Computed values

Task: estimate the r²SCAN+rVV10 result for Mg2CdTeSe2 [Cmc21].
Answer: gap slope with pressure 80.3 meV/GPa, computed gap slope with log volume -3.80 eV, computed least direct gap slope with log volume -3.80 eV and hydrostatic bulk modulus 47.3 GPa

Task: estimate the r²SCAN result for PbReO4Cl [Pmn21, orthorhombic].
Answer: gap slope with pressure -48.4 meV/GPa, computed gap slope with log volume 1.11 eV, computed least direct gap slope with log volume 3.16 eV and hydrostatic bulk modulus 22.9 GPa

Q: What does r²SCAN give for Ge3Sb4O12 [I-43d, cubic]?
A: The gap slope with pressure is -29.8 meV/GPa, the computed gap slope with log volume is 1.09 eV, the computed least direct gap slope with log volume is 1.01 eV and the hydrostatic bulk modulus is 36.5 GPa.

Experimentally, Co2SiO4 (Pnma) has a bulk modulus of 148.2 GPa (ultrasonic resonance).
Task: estimate the r²SCAN+U result for Co2SiO4 (cobalt orthosilicate) [Pnma, orthorhombic].
Answer: gap slope with pressure -22.2 meV/GPa, computed gap slope with log volume 3.24 eV, computed least direct gap slope with log volume 3.30 eV, log moment slope with log volume 0.06 and hydrostatic bulk modulus 146 GPa

Task: estimate the r²SCAN result for Ba2NbO(PO4)2F [P21, monoclinic].
Answer: gap slope with pressure 1.8 meV/GPa, computed gap slope with log volume -0.08 eV, computed least direct gap slope with log volume -0.08 eV and hydrostatic bulk modulus 46.2 GPa

Experimentally, TlBr (Pm-3m) has a bulk modulus of 22.4 GPa.
Q: What does r²SCAN+rVV10 give for rock-salt TlBr [Fm-3m]?
A: The gap slope with pressure is -178 meV/GPa, the computed gap slope with log volume is 3.92 eV, the computed least direct gap slope with log volume is 3.92 eV and the hydrostatic bulk modulus is 22.0 GPa.

Task: estimate the r²SCAN+rVV10 result for C22H20Mn2N4O12P2 [P-1, triclinic].
Answer: gap slope with pressure -124 meV/GPa, computed gap slope with log volume 2.53 eV, computed least direct gap slope with log volume 2.60 eV, log moment slope with log volume -0.01 and hydrostatic bulk modulus 20.4 GPa

Task: estimate the r²SCAN+U result for Mg2NiWO6 [R3, rhombohedral].
Answer: gap slope with pressure -6.5 meV/GPa, computed gap slope with log volume 1.10 eV, computed least direct gap slope with log volume 1.04 eV, log moment slope with log volume 0.05 and hydrostatic bulk modulus 169 GPa